Computed values

Task: estimate the r²SCAN+D3(BJ) result for InSbSSe2 (P3m1) (applied [11-20]–[1-100] shear of +3%) (remark: without LO-TO splitting).
Answer: highest Γ-point phonon frequency 235 cm-1

Task: estimate the optB88-vdW result for SnGe3O6 (R3) (at 1.5 GPa) (remark: without LO-TO splitting).
Answer: highest Γ-point phonon frequency 613 cm-1

Q: What does MACE-MPA-0 (machine-learned potential) give for Ag2HgGeTe4 (I-4) (remark: without LO-TO splitting)?
A: The highest Γ-point phonon frequency is 173 cm-1.

Task: estimate the PET-OMat-S (machine-learned potential) result for Mg2Zn3S3Te2 (R3m) (uniaxial strain ∥ [1-100]: -1%) (remark: without LO-TO splitting).
Answer: highest Γ-point phonon frequency 349 cm-1

Q: What does DFT-PBEsol give for orthorhombic Ba2In2O5 (remark: without LO-TO splitting)?
A: The highest Γ-point phonon frequency is 627 cm-1.

Task: estimate the PET-OMat-S (machine-learned potential) result for Ba2Au2CoO2Se2 (I4/mmm) (in the Ba2Ag2CoO2Se2 lattice) (remark: without LO-TO splitting).
Answer: highest Γ-point phonon frequency 350 cm-1

Task: estimate the PET-OMAD-S (machine-learned potential) result for ScAlN2 (P4/nmm) (remark: without LO-TO splitting).
Answer: highest Γ-point phonon frequency 765 cm-1

Task: estimate the PET-MAD-S 1.6 (machine-learned potential) result for WPd2 (Immm) ((001) biaxial strain, ε = +1%) (remark: without LO-TO splitting).
Answer: highest Γ-point phonon frequency 226 cm-1

Q: What does DFT-PBEsol give for Ca2Co2BSi (Immm) ((100) biaxial strain, ε = -1%) (remark: without LO-TO splitting)?
A: The highest Γ-point phonon frequency is 844 cm-1.

Task: estimate the DFT-PBEsol result for Cd6SSe5 (P3m1) (remark: without LO-TO splitting).
Answer: highest Γ-point phonon frequency 275 cm-1

Task: estimate the PET-OMat-S (machine-learned potential) result for PbO2 (C2/m) (uniaxial strain ∥ [010]: +2%) (remark: without LO-TO splitting).
Answer: highest Γ-point phonon frequency 571 cm-1
Measurements on unstrained PbO2 (P42/mnm) find a highest zone-centre phonon of 653 cm⁻¹ (Raman).

Task: estimate the EAM (force field) result for PdAu (C2/m) (remark: without LO-TO splitting).
Answer: highest Γ-point phonon frequency 169 cm-1

Task: estimate the hybrid DFT (HSE06) result for Ba2LuPO6 (Fm-3m) (remark: without LO-TO splitting).
Answer: highest Γ-point phonon frequency 780 cm-1

Task: estimate the DFT-PBEsol result for PdAu2Zn2 (R-3m) (at p = 1.5 GPa) (remark: without LO-TO splitting).
Answer: highest Γ-point phonon frequency 189 cm-1

Q: What does DFT-PBEsol give for Mg3Cd3Se5Te (P3m1) (uniaxial strain ∥ [0001]: -2.4%) (remark: without LO-TO splitting)?
A: The highest Γ-point phonon frequency is 303 cm-1.

Task: estimate the optPBE-vdW result for 3R-MoS2 (remark: without LO-TO splitting).
Answer: highest Γ-point phonon frequency 448 cm-1
Experiment gives MoS2 (P63/mmc) a highest zone-centre phonon of 470 cm⁻¹ (300 K, infrared reflectivity).

Q: What does DFT (LDA) give for K2Li2SeTe (P4mm) (+2.4% uniaxial strain along [110], other dimensions held) (remark: without LO-TO splitting)?
A: The highest Γ-point phonon frequency is 353 cm-1.

Q: What does DFT (r2SCAN) give for BaSrCdBr6 (Imm2) (remark: without LO-TO splitting)?
A: The highest Γ-point phonon frequency is 150 cm-1.

Q: What does DFT (r2SCAN) give for CdIrNiPb (F-43m) (remark: without LO-TO splitting)?
A: The highest Γ-point phonon frequency is 151 cm-1.

Q: What does rVV10 give for 2H β-GaSe ((10-10) biaxial strain, ε = +1%) (remark: without LO-TO splitting)?
A: The highest Γ-point phonon frequency is 286 cm-1.
As measured, unstrained GaSe (hexagonal layered (beta), P63/mmc) has a highest zone-centre phonon of 306.4 cm⁻¹ (single crystal, Raman scattering).

Task: estimate the PET-MAD-S 1.6 (machine-learned potential) result for hexagonal ZrO (uniaxial strain ∥ [1-100]: +0.8%) (remark: without LO-TO splitting).
Answer: highest Γ-point phonon frequency 546 cm-1

Task: estimate the HSEsol+SOC result for BaIn2Ga2 (I4/mmm) (at p = 2 GPa) (remark: without LO-TO splitting).
Answer: highest Γ-point phonon frequency 235 cm-1

Task: estimate the SG4 result for TaPt (Pmma) (remark: without LO-TO splitting).
Answer: highest Γ-point phonon frequency 183 cm-1

Q: What does vdW-DF-cx give for CS14 (R-3m) (remark: without LO-TO splitting)?
A: The highest Γ-point phonon frequency is 1509 cm-1.

Q: What does DFT (r2SCAN) give for Li2CoSnS4 (I-42m) (remark: without LO-TO splitting)?
A: The highest Γ-point phonon frequency is 385 cm-1.

Task: estimate the PET-OMAD-S (machine-learned potential) result for Zr2InAl (Cmmm) (remark: without LO-TO splitting).
Answer: highest Γ-point phonon frequency 248 cm-1

Q: What does LDA+SOC give for Na2MgSiSe4 (I-42m) (remark: without LO-TO splitting)?
A: The highest Γ-point phonon frequency is 413 cm-1.

Q: What does DFT-PBEsol give for Ga3PAs2 (P63mc) (remark: without LO-TO splitting)?
A: The highest Γ-point phonon frequency is 367 cm-1.

Task: estimate the rev-vdW-DF2 result for PtTe (R-3m) (uniaxial strain ∥ [1-100]: -2.4%) (remark: without LO-TO splitting).
Answer: highest Γ-point phonon frequency 173 cm-1
In experiments on PtTe (R-3m), the highest zone-centre phonon is 185.1 cm⁻¹ (film, Raman).

Q: What does CHGNet 0.3.0 (machine-learned potential) give for stannite-type Cu2MnSnSe4 ((001) biaxial strain, ε = -1%) (remark: without LO-TO splitting)?
A: The highest Γ-point phonon frequency is 186 cm-1.

Task: estimate the DFT (r2SCAN) result for HfZrBi (I4/mmm) (remark: without LO-TO splitting).
Answer: highest Γ-point phonon frequency 244 cm-1

Task: estimate the MACE-MPA-0 (machine-learned potential) result for AgCd2GaTe4 (Pmn21) (remark: without LO-TO splitting).
Answer: highest Γ-point phonon frequency 184 cm-1